perovskite-type HoRh3B: calculated and measured properties

Volume: calculated: r²SCAN 14.39 Å³/atom; GGA-PBE 14.7 Å³/atom | experiment: 14.40 Å³/atom (diffraction); 14.30 Å³/atom (diffraction)